First-principles data

compound & space group & case & theory & remark & formation energy [eV per atom] & experiment \\
\hline
In$_{2}$BP$_{3}$ & No. 156 & - & MACE-MPA-0 (machine-learned potential) & - & 0.12 & - \\
NiPtCuAl & No. 216 & - & MACE-MPA-0 (machine-learned potential) & - & -0.46 & - \\
ZrNiP & No. 189 & - & SevenNet-l3i5 (machine-learned potential) & - & -1.10 & - \\
6R-CaSi2 & R-3m & started as R-3m (form 2) & r²SCAN & - & -0.42 & formation enthalpy -113.4 kJ/mol (6-layer polytype, powder, 298 K, Knudsen effusion mass spectrometry and microbalance) \\
BaNi2Ge2 & I4/mmm & - & PET-OMat-S (machine-learned potential) & - & -0.46 & - \\
Ru$_{3}$NiSi$_{4}$ & No. 146 & - & PET-OMat-S (machine-learned potential) & - & -0.60 & - \\
GeSe$_{2}$ (germanium diselenide) & No. 194 & - & PET-OMAD-S (machine-learned potential) & doubtful: it includes the strain energy of another functional's geometry & 0.03 & GeSe2 (phase not stated): formation enthalpy -93.2 kJ/mol (298.15 K) \\
RbCoCrF$_{6}$ & No. 12 & - & PBE+U & - & -2.87 & - \\
HfTi$_{3}$Si$_{4}$ & No. 6 & - & LDA & - & -0.86 & - \\
CdMn$_{2}$ZnTe$_{4}$ & No. 8 & - & GGA-PBE & doubtful: it includes the strain energy of another functional's geometry & -0.33 & - \\
Ta$_{3}$V$_{3}$C$_{2}$N & No. 143 & - & SevenNet-l3i5 (machine-learned potential) & - & -0.62 & - \\
SnTaS$_{2}$Se$_{2}$ & No. 156 & - & TPSS & doubtful: it includes the strain energy of another functional's geometry & -0.49 & - \\
Hf$_{2}$TiNbN$_{4}$ & No. 47 & - & rev-vdW-DF2 & doubtful: it includes the strain energy of another functional's geometry & -1.73 & - \\
GeSi$_{2}$C$_{2}$Sn & No. 156 & - & SevenNet-0 (machine-learned potential) & - & 0.40 & - \\
RuCo$_{3}$Si$_{4}$ & No. 146 & - & GGA-PBEsol & - & -0.69 & - \\
Sr2TiNbO6 & P4/mmm & - & SevenNet-0 (machine-learned potential) & - & -2.99 & - \\
Bi$_{2}$Sb$_{2}$Se$_{3}$Te$_{3}$ & No. 160 & - & LDA & - & -0.24 & - \\
Na2TaNbS6 & R3 & - & GGA-PBE & - & -0.91 & - \\
Pb$_{2}$ZnTe$_{3}$ & No. 164 & - & SevenNet-0 (machine-learned potential) & - & -0.35 & - \\
LaZrAl$_{8}$ & No. 12 & - & LDA & doubtful: it includes the strain energy of another functional's geometry & -0.19 & - \\
VSiC$_{2}$ & No. 156 & - & RPBE & doubtful: it includes the strain energy of another functional's geometry & 0.09 & - \\
LaNiZnSi & Cmmm & - & SevenNet-0 (machine-learned potential) & - & -0.60 & - \\
monoclinic Ag1 Al1 As2 P2 & C2 & - & MACE-MPA-0 (machine-learned potential) & - & -0.03 & - \\
Ga$_{4}$P$_{2}$AsSb & No. 160 & - & PET-OMat-S (machine-learned potential) & - & -0.28 & - \\
Mo$_{6}$Cu$_{7}$ & No. 166 & - & GGA-PBEsol & - & 0.18 & - \\
LaMnCu5 & Pnma & - & GGA-PBE & - & -0.06 & - \\
Ga$_{4}$AlP$_{5}$ & No. 119 & - & rSCAN & doubtful: it includes the strain energy of another functional's geometry & -0.57 & - \\
Pb$_{2}$BiTaO$_{6}$ & No. 225 & - & WC & doubtful: it includes the strain energy of another functional's geometry & -1.62 & - \\
Pb$_{3}$ZrNb$_{2}$O$_{9}$ & No. 6 & - & GGA-PBE & - & -2.13 & - \\
GeO$_{2}$ (germania) & No. 20 & - & SevenNet-0 (machine-learned potential) & - & -1.64 & GeO2 (phase not stated): formation enthalpy -131.7 kcal/mol, or -1.904 eV/atom (298 K) \\
InGa$_{2}$PAs$_{2}$ & No. 156 & - & PBE+D3(BJ) & doubtful: it includes the strain energy of another functional's geometry & -0.25 & - \\
beta-silicon nitride & - & - & LAK & doubtful: it includes the strain energy of another functional's geometry & -1.28 & formation enthalpy -828 kJ/mol, or -1.226 eV/atom (powder, 298.15 K, fluorine combustion calorimetry) \\